Computed values

With HISS+SOC, we obtain for tetragonal CaLaS2F [P4/nmm] a computed band-gap energy of 1.2 eV.
With MACE-MPA-0 (machine-learned potential), we obtain for hexagonal VCrIr3Fe3 [P-6m2] a compression modulus of 183 GPa.
Calculations on Y3Te2Se [P-3m1] with PBEsol yield an electronic density of states near the Fermi level (within about 0.2 eV) of 0.621 states/eV per atom.
Calculations on wurtzite magnesium telluride with r2SCAN yield a transverse elastic wave velocity in the polycrystal of 1.897 km s⁻¹ and a Θ_D (elastic) of 196.3 K.
With r2SCAN, we obtain for monoclinic CuCdGaS3 [Cm] (biaxially strained by +1.5% in the (001) plane) a computed min. direct gap of 0.521 eV.
With PBEsol, we obtain for ScHf5 [P-62m] a mean atomic volume of 22 A^3/atom.
Calculations on monoclinic La4S2TeSeH4 [C2/m] (biaxially strained by +1.5% in the (010) plane) with r2SCAN (remark: without LO-TO splitting) yield an ω_max(Γ) of 1028 cm^-1.
With mBEEF, we obtain for rhombohedral germanium telluride (remark: doubtful) a computed band-gap energy of 0.6 eV. Measurements on GeTe (R3m) find an optical gap of 0.8 eV (crystalline, approximate absorption edge, probably Burstein-shifted above the true gap).
With LDA+U, we obtain for trigonal BeZn2Te3 [P3m1] (at p = 1.5 GPa) a mean atomic volume of 25 A^3/atom.
With r2SCAN, we obtain for rhombohedral Sc4Al3N7 [R-3m] a reciprocal of the direction-averaged inverse hole effective mass of 0.460 m_e.
With HSE06, we obtain for trigonal K2RhO2F [P-3m1] a computed min. direct gap of 3.716 eV.
With HSE06, we obtain for cubic Ti6PdIn [Pm-3] a lowest q = 0 optical phonon frequency ν_opt (minus sign if imaginary) of 125.7 cm^-1.
With PBEsol, we obtain for trigonal Cd3ZnSTe3 [P3m1] a compression modulus of 46 GPa.
With PBEsol, we obtain for alpha-PbO2-type germanium dioxide [Pbcn] a mean atomic volume of 9 A^3/atom. In experiments on GeO2 (P42/mnm), the volume is 9.23 Å³/atom (diffraction).
Calculations on MgLu3O [Pm-3m] (+2% biaxial strain in the (111) plane) with SCAN+rVV10 yield an electronic density of states near the Fermi level (within about 0.2 eV) of 0.506 states/eV per atom, a strain energy of 7.433 meV/atom and an average in-plane normal stress (+ tensile, − compressive) of 3.535 GPa.
With revTPSS, we obtain for CuAu-ordered CuInS2 [P-4m2] a mean atomic volume of 21 A^3/atom. Experiment gives CuInS2 (I-42d) a volume of 21.22 Å³/atom (diffraction).